Calculated properties

V2Re2FeSi (space group Cmmm) by r²SCAN -> formation energy from the elements -0.33 eV/atom
Mo5Si3 (space group P63/mcm) by r²SCAN -> formation energy from the elements -0.30 eV/atom; vs lab value: Mo5Si3 (I4/mcm): formation enthalpy = -310.6 kJ/mol, or -0.4024 eV/atom (298 K, thermochemical tables)